Computed values

At the TASK level, Na2BrCl [P4/mmm] (periodic 1/1 multilayer) shows a theoretical band gap Eg of 8.09 eV.
At the optB88-vdW level, In4GaP5 [Imm2] shows a theoretical band gap Eg of 0.72 eV. Experimentally, Ga0.2In0.8P (alloy, F-43m) has a band gap of 1.54 eV (single crystal, 300 K, direct, absorption).
According to r2SCAN+D4, InGa5P6 [P-4m2] has a theoretical band gap Eg of 1.76 eV.
At the PBEsol level, Sc4PdNi2Cu [R-3m] (+1% biaxial strain in the (10-10) plane, other dimensions held) shows a lowest ω_opt(Γ) (< 0 if imaginary) of 71.15 cm⁻¹.
At the HSE03 level, KLi6BiO6 [R-3m] shows a theoretical Eg (direct) of 3.065 eV.
At the mBJ level, ZnIn2SnN4 [I-4] shows an electron effective mass of 0.10 m_e.
At the r²SCAN level, Sr2MgCu [P4mm] (on the lattice of Sr2MgAg) shows a mean nearest-neighbour distance of 3.129 Å and an average nearest-neighbor distance at the 4-coordinate Cu site of 2.910 Å.
According to r²SCAN, YSc2In3TeS5 [Cm] has a volume per atom of 26.9 Å^3/atom.
According to HISS, Zr3Cu4Si2 [P-62m] (fixed Zr3Cu4Ge2 cell) has a N(E) within ~0.2 eV of EF of 0.308 states/eV per atom.
At the HSE06 level, YCO [C2/m] (fixed LaCO cell) shows a theoretical Eg (direct) of 4.834 eV.
According to PBEsol+DMFT, CoSnCl2F4 [P-1] has a largest local d moment surviving at long times in the paramagnet of 2.911 Bohr magnetons and a largest instantaneous d-shell magnetic moment of 2.929 Bohr magnetons.
According to PBEsol, ZrAsP [P4/nmm] has a basal-plane ρλ of 10.63 10⁻¹⁶ Ω m², a ρ0λ along c of 42.95 10⁻¹⁶ Ω m², a Poisson's ratio (Voigt–Reuss–Hill average) of 0.317, a speed of sound (longitudinal, polycrystalline) of 5.643 km/s, a polycrystalline shear wave velocity of 2.922 km/s and a Debye temperature from elastic wave velocities of 376.7 K.
According to LDA, HgBeZn2S2Se2 [P2] (+4.5% shear, axes [001] and [010]) has a theoretical band gap Eg of 0.91 eV.
According to PBEsol+U, Mg2CdZnSe4 [P-4m2] has an electron effective mass of 0.14 m_e.
According to r²SCAN, LiCu3TiTe4 [P-43m] (+4.5% equibiaxial strain in (111), other strain components zero) (remark: without LO-TO splitting) has a maximum zone-center phonon frequency (no LO-TO splitting) of 286 cm⁻¹.
According to r²SCAN, Fe9Ge [C2/m] (5 GPa) (remark: without LO-TO splitting) has a maximum zone-center phonon frequency (no LO-TO splitting) of 333 cm⁻¹.
According to GLLB-SC, fluorite-type SrCl2 ((111) plane strained biaxially by +2.4%) has a theoretical band gap Eg of 9.24 eV. Measurements on unstrained SrCl2 (Fm-3m) find a band gap of 7.5 eV (Cl K and L2).
According to vdW-DF2, SrCa3S4 [P4/mmm] (-0.75% uniaxial strain along [110]) has a lowest ω_opt(Γ) (< 0 if imaginary) of 72.69 cm⁻¹.
According to r2SCANh, Al5As2Sb3 [I-4m2] has a theoretical band gap Eg of 1.58 eV.
According to r2SCAN+rVV10, W3S2Se4 [P3m1] has a volume per atom of 19.8 Å^3/atom.
At the PBEsol level, Mg5TiAl2 [C222] shows a bulk modulus B of 54 GPa.
At the LDA level, Sc2GaAl [Pmma] (remark: doubtful: it includes the strain energy of another functional's geometry) shows a formation energy per atom of -0.58 eV per atom.
According to r²SCAN, LaTeF [P63/mmc] (fixed LaSeF cell) has a mean nearest-neighbour distance of 2.690 Å and an average nearest-neighbor distance at the 12-coordinate Te site of 3.193 Å.
According to PBEsol, FeNiP [P-62m] (+3.6% shear strain between [11-20] and [0001]) has a lowest ω_opt(Γ) (< 0 if imaginary) of 116.8 cm⁻¹.
According to r²SCAN, WNb5 [C2/m] has a N(E) within ~0.2 eV of EF of 1.155 states/eV per atom.
According to PBEsol, Cd6HgS6Se [R3m] has a theoretical Eg (direct) of 0.329 eV.
At the PET-MAD-S 1.6 (machine-learned potential) level, SrCa5Ga4As8 [C2] shows a formation energy per atom of -1.02 eV per atom.
At the LDA level, HfVSi2C4 [P3m1] shows a N(E) within ~0.2 eV of EF of 0.292 states/eV per atom.
At the PET-MAD-S 1.6 (machine-learned potential) level, Pb2CdSn3Se6 [C2/m] shows a G_VRH of 19.84 GPa, an E_VRH of 50.88 GPa, a Poisson's ratio (Voigt–Reuss–Hill average) of 0.283, a speed of sound (longitudinal, polycrystalline) of 3.108 km/s, a polycrystalline shear wave velocity of 1.711 km/s and a Debye temperature from elastic wave velocities of 187.6 K.
According to r²SCAN, Hf2GeN4 [P-3m1] has a density ρ of 8.411 g/cc, a mean nearest-neighbour distance of 1.922 Å, an a-axis length of 3.535 Å, a cell length c of 8.858 Å and an average nearest-neighbor distance at the 2-coordinate Ge site of 1.690 Å.
At the r²SCAN level, ScNiAs [F-43m] (fixed ScPdAs cell) shows a max. atomic spin moment ms of 0.000 Bohr magnetons.
At the HISS level, NbMnFeSn [F-43m] shows an electron effective mass of 0.31 m_e.